PBE run on ordered Sc0.5Ga0.5N (R-3m, No. 166), ε_biax = -1% in the (0001) plane (remark: without LO-TO splitting) finished: highest zone-center phonon frequency = 632 cm-1
PET-OMAD-S+D3(BJ) (machine-learned potential) run on In3SbPAs (P3m1) (remark: without LO-TO splitting) finished: highest zone-center phonon frequency = 313 cm-1
SevenNet-l3i5 (machine-learned potential) run on CaCuOSe (Pmmm, No. 47) (remark: without LO-TO splitting) finished: highest zone-center phonon frequency = 410 cm-1
PBEsol run on BiSbS3, sheet, +0.8% biaxial strain in its plane (remark: without LO-TO splitting) finished: highest zone-center phonon frequency = 270 cm-1
vdW-DF-C09 run on wurtzite CdSe (P63mc), +0.75% biaxial strain in the (0001) plane (remark: without LO-TO splitting) finished: highest zone-center phonon frequency = 194 cm-1
r²SCAN run on B2 CuZr, ε_biax = +3% in the (111) plane (remark: without LO-TO splitting) finished: highest zone-center phonon frequency = 176 cm-1
MACE-MPA-0 (machine-learned potential) run on W2MoSi6 (C2/m) (remark: without LO-TO splitting) finished: highest zone-center phonon frequency = 399 cm-1
PET-OMat-S (machine-learned potential) run on Li-Nd-Ag-Bi compound LiNd2AgBi4 (P-4m2, No. 115) (remark: without LO-TO splitting) finished: highest zone-center phonon frequency = 312 cm-1
PET-OMat-S (machine-learned potential) run on Pd-Fe compound PdFe (R-3m, No. 166) (remark: without LO-TO splitting) finished: highest zone-center phonon frequency = 238 cm-1
r²SCAN run on B3 magnesium monosulfide, +1.5% strain along the [111] axis, no transverse cell relaxation (remark: without LO-TO splitting) finished: highest zone-center phonon frequency = 329 cm-1; vs observed: unstrained MgS (Fm-3m): highest zone-centre phonon 240 cm⁻¹ (infrared spectroscopy)
PBE run on A-type lanthanum sesquioxide, uniaxially strained by +1% along [0001] (remark: without LO-TO splitting) finished: highest zone-center phonon frequency = 424 cm-1; vs observed: unstrained La2O3 (P-3m1): highest zone-centre phonon 408 cm⁻¹ (single crystal, Raman spectroscopy)
PET-OMAD-S (machine-learned potential) run on Pt-Zn-Al-Sn compound Pt3Zn3AlSn (Amm2, No. 38) (remark: without LO-TO splitting) finished: highest zone-center phonon frequency = 343 cm-1
PBEsol run on ordered Hg0.5Zn0.5Se (P3m1, No. 156), uniaxially strained by -2% along [0001] (remark: without LO-TO splitting) finished: highest zone-center phonon frequency = 213 cm-1
MACE-MPA-0+D3(BJ) (machine-learned potential) run on hafnium platinum sulfide (HfPtS4) (P2/m, No. 10), uniaxially strained by -3% along [001] (remark: without LO-TO splitting) finished: highest zone-center phonon frequency = 346 cm-1
PET-OMAD-S (machine-learned potential) run on Al4PAs2Sb (Pm), -0.75% biaxial strain in the (010) plane (remark: without LO-TO splitting) finished: highest zone-center phonon frequency = 418 cm-1
PET-OMat-S (machine-learned potential) run on platinum ruthenium nickel silicide (PtRu2NiSi4) (Pm, No. 6) (remark: without LO-TO splitting) finished: highest zone-center phonon frequency = 446 cm-1